Calculated properties

| Compound | Space group | System | lab value | Functional | Remark | Result |
|---|---|---|---|---|---|---|
| wurtzite InP | P63mc | Te substituting for In, 1 in 24 | InP (P63mc): band gap = 1.42 eV (nanostructure, 300 K, photoluminescence) | CAM-B3LYP | - | calculated widest gap in the density of states around E_F 2.973 eV; calculated E_gap (HOMO-LUMO) 2.973 eV; total magnetic moment per cell 1 Bohr magnetons; highest spin magnetic moment among all atomic sites 0.362 Bohr magnetons |
| SrLiP | No. 129 | Te_P, 1/16 substitution | - | r²SCAN | - | a-axis length 4.393 Å; c-axis length 6.846 Å; average distance from the dopant site to its 4 nearest neighbors 2.834 Å; volumetric strain based on volume per atom 1.210 % |
| Cr4Ni | Fmmm | (001) surface, 9.9 Å film | - | N12 | doubtful: it includes the strain energy of another functional's geometry | E_surf 3.5 J m-2 |
| MgCa3C6 | No. 6 | - | - | PET-MAD-S 1.6 (machine-learned potential) | - | volume 16 Å³/atom |
| AlIn3P3As | No. 160 | neutral V_P (site 5 of 6), supercell of 48 atoms | - | HSE | doubtful: the k-mesh, or the interpolation on it, may be too coarse | calculated widest gap in the density of states around E_F 0.466 eV; calculated E_gap (HOMO-LUMO) 0.000 eV; total magnetic moment per cell 0.500 Bohr magnetons; highest spin magnetic moment among all atomic sites 0.084 Bohr magnetons |
| Co5Ir2 | No. 12 | - | - | r²SCAN | - | a-axis length 8.157 Å; b lattice parameter 3.640 Å; c-axis length 5.803 Å; density 13.22 g cm⁻³; mean NN distance 2.560 Å; conventional unit-cell parameter β 98.08 deg |
| CuYF6 | No. 148 | - | - | HISS | doubtful: it relaxed to a cell whose proportions differ from the given one's by over 8% | calculated widest gap in the density of states around E_F 5.196 eV; calculated E_gap (HOMO-LUMO) 5.023 eV; highest spin magnetic moment among all atomic sites 1.413 Bohr magnetons |
| U2N2Te | No. 139 | S_N, 1/10 substitution | - | SOGGA | - | DOS near E_F (about ±0.4 eV) 1.664 states/eV per atom; spin polarization near E_F 88.49 %; total magnetic moment per cell 20.97 Bohr magnetons; highest spin magnetic moment among all atomic sites 2.060 Bohr magnetons |
| HgCdSe2 | No. 122 | neutral V_Hg, 32-atom cell, chemical potentials of the pure elements | - | r²SCAN | - | defect formation enthalpy ΔH_f 2.5 eV |
| Al3MnY3SiGe | No. 174 | - | - | PBEsol+DMFT | - | maximum long-time d-shell magnetic moment in the paramagnetic phase 2.248 Bohr magnetons; instantaneous d-shell moment (maximum over sites) 2.749 Bohr magnetons |
| cubic BAs | No. 216 | Hg_B, 1/16 substitution | - | PET-OMat-S (machine-learned potential) | - | ΔE_sub 3.0 eV |
| Ni4Ti3Ge4 | No. 71 | - | - | GGA-PBEsol | - | calculated VBM–CBM gap 0.0 eV |